According to MACE-MPA-0 (machine-learned potential), Pd2Ni6GeSi7 (Pm) (uniaxial strain ∥ [010]: -2.25%) has a volume of 12.9 Å3/atom.
According to GGA-PBE, KTaO2S (P4mm) has a volume of 18.9 Å3/atom.
In the lab, unstrained NbO2 (I41/a) shows a volume of 11.72 Å³/atom (diffraction). According to MACE-MPA-0 (machine-learned potential), NbO2 (Pbca) ((001) in-plane biaxial strain of -1%) has a volume of 11.2 Å3/atom.
At the MACE-MPA-0+D3(BJ) (machine-learned potential) level, SrSc2B2O7 (R32) shows a volume of 16.7 Å3/atom.
According to DFT-LDA, Sn4S7Se (Cm) (uniaxial strain ∥ [001]: +2%) has a volume of 22.0 Å3/atom.
According to rVV10, Ga2SbI (P3m1) has a volume of 35.6 Å3/atom.
According to GGA-PBEsol, Zn4Te2SSe (Amm2) (at 6 GPa) has a volume of 22.3 Å3/atom.
At the PET-OMat-S (machine-learned potential) level, Cs2NaMnF6 (Fm-3m) shows a volume of 17.5 Å3/atom.
According to GGA-PBEsol, BaSrTa2O6 (Amm2) (+2.4% uniaxial strain along [100]) has a volume of 13.3 Å3/atom.
According to WC, Cu2PbNP (P4/mmm) has a volume of 15.7 Å3/atom.
At the GGA-PBEsol level, PtRhCu2 (R3m) shows a volume of 13.0 Å3/atom.
As measured, unstrained IrMn (P4/mmm) has a volume of 13.53 Å³/atom (diffraction). According to PET-OMat-S (machine-learned potential), IrMn (C2/m) ((001) in-plane biaxial strain of +1.5%) has a volume of 13.8 Å3/atom.